## CoNi4Si10 (R-3m), -0.75% uniaxial strain along [0001]
SevenNet-0 (machine-learned potential) results
volume: 13.3 Å³ per atom

## AgGaSn2O6 (R3)
SevenNet-0 (machine-learned potential) results
volume: 12.3 Å³ per atom

## PbIn2O4 (Ama2)
PBEsol results
volume: 18.2 Å³ per atom

## TaSiAs (P4/nmm)
PBEsol results
volume: 15.9 Å³ per atom
measured: volume = 16.03 Å³/atom (diffraction)

## InGaSb2 (P3m1), (0001) biaxial strain, ε = +2%
r2SCAN results
volume: 32.8 Å³ per atom

## SrCdOTe (Cmcm)
PBE results
volume: 25.2 Å³ per atom

## ScYN2 (P3m1)
SevenNet-0 (machine-learned potential) results
volume: 15.6 Å³ per atom

## LuInO3 (C2/m)
PBE results
volume: 13.7 Å³ per atom

## fluorite-type CoSi2 (Fm-3m), at 4 GPa
PBEsol results
volume: 12.3 Å³ per atom
measured: CoSi2 (Fm-3m) at ambient pressure: volume = 12.87 Å³/atom (diffraction)

## AgIn (P3m1), +2.4% biaxial strain in the (0001) plane
r2SCAN results
volume: 21.5 Å³ per atom

## β-Ge3N4 (P63/m)
PBE results
volume: 12.9 Å³ per atom

## In2BAs3 (Imm2)
PBEsol results
volume: 22.5 Å³ per atom

## ZrTiTa2Si2 (Amm2), 6 GPa
PET-MAD-S 1.6 (machine-learned potential) results
volume: 16.1 Å³ per atom

## ZrMoPt4Si6 (Pm), under uniaxial strain of +0.75% in the [001] direction
PBEsol results
volume: 15.3 Å³ per atom

## NaCuF2 (P4/mmm)
PBE results
volume: 12.4 Å³ per atom

## CaGa2As2 (P21/c)
PBEsol results
volume: 22.1 Å³ per atom

## HfZr3Au6In6 (I-42m), (001) biaxial strain, ε = -1.6%
PBE results
volume: 20.2 Å³ per atom

## Pb4S3Se (R-3m), 1.5 GPa
PW91 results
volume: 27.4 Å³ per atom

## LuScTaNbO8 (P2)
SevenNet-l3i5+D3(BJ) (machine-learned potential) results
volume: 12.1 Å³ per atom

## SnPbGe2 (P-4m2)
optB86b-vdW results
volume: 31.3 Å³ per atom

## HfPt2Se6 (P-3m1)
PBE+D3(BJ) results
volume: 21.5 Å³ per atom

## Hf3ZrTi2N6 (P-1), (001) biaxial strain, ε = +1.6%
r2SCAN results
volume: 11.3 Å³ per atom

## EuCo2Al9 (P6/mmm), 10 GPa
PBE results
volume: 15.8 Å³ per atom
measured: EuCo2Al9 (P6/mmm) at ambient pressure: volume = 17.40 Å³/atom (293 K, diffraction)

## CoAgCu (Imm2), at 3 GPa
MACE-MPA-0 (machine-learned potential) results
volume: 13.5 Å³ per atom